First-principles data

Ru₃Pt in P6̄m2, no. 187, lattice parameters set to Ru₃Cu values / PBEsol / intrinsic resistivity at 300 K 9 μΩ·cm
zinc-blende ZnS in F-43m, -2% biaxial strain in the (001) plane / PBEsol on HSE06 bands + spin-orbit coupling / directionally averaged electron mobility at 300 K 472.9 cm²/Vs / electron mobility at 300 K averaged over directions in the strained plane 469.6 cm²/Vs / 300 K electron mobility, perpendicular to the plane of strain 479.4 cm²/Vs / hole mobility μ_h at 300 K (averaged over directions) 66.45 cm²/Vs / average hole mobility in the strained plane at 300 K 68.26 cm²/Vs / hole mobility perpendicular to the strained plane at 300 K 62.84 cm²/Vs [experiment: unstrained ZnS (cubic, F-43m): electron mobility = 165 cm²/(V s) (300 K), hole mobility = 0.001 m²/(V s) (298 K)]
rock-salt KI / LDA (remark: without LO-TO splitting) / highest phonon wavenumber at q = 0 (without LO–TO splitting) 116 1/cm [experiment: KI (Fm-3m): highest zone-centre phonon = 101 cm⁻¹ (film, far-infrared transmission)]
ZnO in F4̄3m, no. 216, uniaxial strain ∥ [001]: +1% / Tersoff (force field) / volume 12 Å³/atom [experiment: unstrained ZnO (P63mc): volume = 11.90 Å³/atom (298 K, diffraction)]